Simulation summary

[PET-OMAD-S (machine-learned potential)] fcc Au, substitutional indium (InAu), site fraction 1/27: substitutional energy = -0.55 eV
[r²SCAN] TaRuCoGa (space group F-43m): formation energy from the elements = -0.43 eV per atom
[GGA-PBEsol] CoSc3Zn2 (space group P4/mmm): elastic Debye temperature θD = 390.2 K
[r²SCAN] LaNiO6At (space group P312), neutral Ar interstitial, 27-atom cell: maximum change in position of a host atom = 0.501 angstrom
[GGA-PBEsol] Cu2GaRhSc4 (space group R-3m): lowest ω_opt(Γ) (< 0 if imaginary) = 83.36 cm⁻¹
[HSE12s] FFeO3Te (space group P2_1/c), (001)-oriented surface, slab thickness = 12.3 Å (remark: not the ground state): magnetization M = 0.83 μB per atom
[r²SCAN+D3(BJ)] InLaRh (space group P-62m): V/N = 22.8 Å³ per atom
[r²SCAN] TeTi (space group P4/nmm), nanosheet, layer count 3: WF = 3.82 eV
[LDA] K2CdSn (space group Cmcm), neutral Sn interstitial, 32-atom cell, from the pure elements (remark: doubtful: it includes the strain energy of another functional's geometry): formation energy = 0.72 eV
[MS-PBEl] Er2O2Se (space group P-3m1): V/N = 17.2 Å³ per atom; vs experiment: volume = 16.79 Å³/atom (diffraction)
[HSE03] Ca2In2Bi3 (space group C2/m), (110) surface, 8.7 Å film: calculated VBM–CBM gap = 0.00 eV
[HSE06] MgZnSe2 (space group I-42d): V/N = 24.7 Å³ per atom
[r²SCAN] Ta3NbC4 (space group R-3m), N substituting for C (site 4 of 5), 12.5% N: a = 3.156 angstrom, lattice constant c = 61.80 angstrom, average distance from the dopant site to its 6 nearest neighbors = 2.269 angstrom, relative change in volume per atom = -0.355 %
[r²SCAN] Nb2CoAl3 (space group P63/mmc), (10-10) surface, 8.9 Å film: DOS within ~0.2 eV of EF = 0.542 states/eV per atom
[r²SCAN+D3(BJ)] MoS6Te4W4 (space group Cm), nanosheet, 1-layer: effective mass of electrons = 0.66 mₑ
[HSE06] Br4FeTl (space group Pnna) (remark: not the ground state): largest local spin magnetic moment μ_spin = 4.004 μB